Simulation summary

Task: estimate the SevenNet-l3i5 (machine-learned potential) result for ZrWAlC [P-3m1, no. 164] (P3m1 ordering, 0% unlike pairs).
Answer: volume 15.5 Å³/atom

Q: What does DFT-LDA give for BiSbSeTe2 [R3m]?
A: The volume is 30.3 Å³/atom.

Task: estimate the MACE-MPA-0 (machine-learned potential) result for trigonal Te [P3121] (remark: doubtful: it relaxed to a cell whose proportions differ from the given one's by over 8%).
Answer: volume 32.6 Å³/atom
Measurements on it find a volume of 33.99 Å³/atom (diffraction).

Q: What does SevenNet-l3i5 (machine-learned potential) give for TiMoN₂ [P-3m1, no. 164]?
A: The volume is 10.1 Å³/atom.

Q: What does PET-MAD-S 1.6 (machine-learned potential) give for ordered NbAs₀.₅P₀.₅ [P1, no. 1]?
A: The volume is 16.8 Å³/atom.

Q: What does PET-OMAD-S+D3(BJ) (machine-learned potential) give for NaLiSe2 [P-3m1]?
A: The volume is 20.5 Å³/atom.

Q: What does PET-OMAD-S (machine-learned potential) give for Pt2Mo-type VNi2 [Immm]?
A: The volume is 11.0 Å³/atom.
Experiment gives it a volume of 11.57 Å³/atom (diffraction).

Q: What does EAM (force field) give for Fe₇Ni [Cmmm, no. 65]?
A: The volume is 11.7 Å³/atom.

Q: What does PET-MAD-S 1.6 (machine-learned potential) give for IrTe₂ [C2/m, no. 12] (-1% biaxial strain parallel to (001))?
A: The volume is 24.2 Å³/atom.
Measurements on unstrained IrTe2 (C2) find a volume of 23.77 Å³/atom (100 K, diffraction).

Task: estimate the rVV10 result for delta-HfN.
Answer: volume 11.9 Å³/atom
When HfN (Fm-3m) is measured, the volume is 11.53 Å³/atom (diffraction).

Task: estimate the GGA-PBEsol result for TaNbVN₃ [P3m1, no. 156] (under 6 GPa pressure).
Answer: volume 9.6 Å³/atom

Task: estimate the SevenNet-0+D3(BJ) (machine-learned potential) result for SnSi2O6 [C2] (-0.8% biaxial strain in the (001) plane).
Answer: volume 13.9 Å³/atom

Task: estimate the GGA-PBE result for PdNi6AgIn4 [Pmm2] (+0.75% biaxial strain in the (001) plane).
Answer: volume 17.1 Å³/atom

Q: What does PET-OMat-S (machine-learned potential) give for Mn₃WO₆ [R3, no. 146]?
A: The volume is 12.1 Å³/atom.
In the lab, Mn3WO6 (R-3) shows a volume of 11.96 Å³/atom (diffraction).

Q: What does DFT-LDA give for FeS [P4/nmm, no. 129] (+0.8% biaxial strain parallel to (001))?
A: The volume is 15.0 Å³/atom.
In the lab, unstrained FeS (P4/nmm) shows a volume of 16.98 Å³/atom (diffraction).

Q: What does GGA-PBE give for ordered In₀.₇₅Al₀.₂₅P [Amm2, no. 38] (-1% uniaxial strain parallel to [010])?
A: The volume is 24.8 Å³/atom.

Q: What does LAK give for NaYbS₂ [R-3m, no. 166] (-2% uniaxial strain parallel to [0001])?
A: The volume is 21.7 Å³/atom.
When unstrained NaYbS2 (R-3m) is measured, the volume is 21.68 Å³/atom (293 K, diffraction).

Task: estimate the r2SCAN+rVV10 result for CrZrCN [R3m] (remark: not the ground state).
Answer: volume 10.9 Å³/atom

Task: estimate the r2SCAN meta-GGA result for K₃Cu₃As₂ [R-3m, no. 166].
Answer: volume 24.4 Å³/atom

Task: estimate the PET-OMat-S (machine-learned potential) result for PbSnSeTe [R3m, no. 160].
Answer: volume 31.6 Å³/atom

Q: What does SevenNet-l3i5 (machine-learned potential) give for InPO4 [P3121]?
A: The volume is 14.9 Å³/atom.
In the lab, InPO4 (Cmcm) shows a volume of 11.75 Å³/atom (diffraction).

Task: estimate the EAM (force field) result for L12-ordered Fe₃Au.
Answer: volume 12.9 Å³/atom

Task: estimate the PBE+D3(BJ) result for BiInSb2Te6 [Cm].
Answer: volume 31.7 Å³/atom

Q: What does PBE+D3(BJ) give for WTaS₂Se₂ [P-6m2, no. 187]?
A: The volume is 19.3 Å³/atom.

Task: estimate the PET-OMat-S (machine-learned potential) result for FeCo2Ni [P4/mmm].
Answer: volume 11.0 Å³/atom

Q: What does GGA-PBE give for PbSn3Se8 [Cmmm]?
A: The volume is 30.4 Å³/atom.

Task: estimate the GGA-PBEsol result for ScInAlN₃ [P3m1, no. 156] (-1% biaxial strain parallel to (0001)).
Answer: volume 10.5 Å³/atom

Task: estimate the r2SCAN meta-GGA result for ordered YSc₀.₅In₀.₅N₂ [I-4m2, no. 119].
Answer: volume 13.4 Å³/atom

Task: estimate the GGA-PBE result for Sm₃Co₂Si₃ [Cmcm, no. 63].
Answer: volume 19.3 Å³/atom

Q: What does DFT-LDA give for famatinite Cu₃SbS₄ [I-42m, no. 121] (-1.5% biaxial strain parallel to (100))?
A: The volume is 18.4 Å³/atom.
As measured, unstrained Cu3SbS4 (I-42m) has a volume of 19.49 Å³/atom (diffraction).

Task: estimate the GGA-PBEsol result for K₂BiNbO₆ [P4/mmm, no. 123].
Answer: volume 13.7 Å³/atom

Q: What does GGA-PBE give for FePtPdNi [Pmmm, no. 47]?
A: The volume is 13.7 Å³/atom.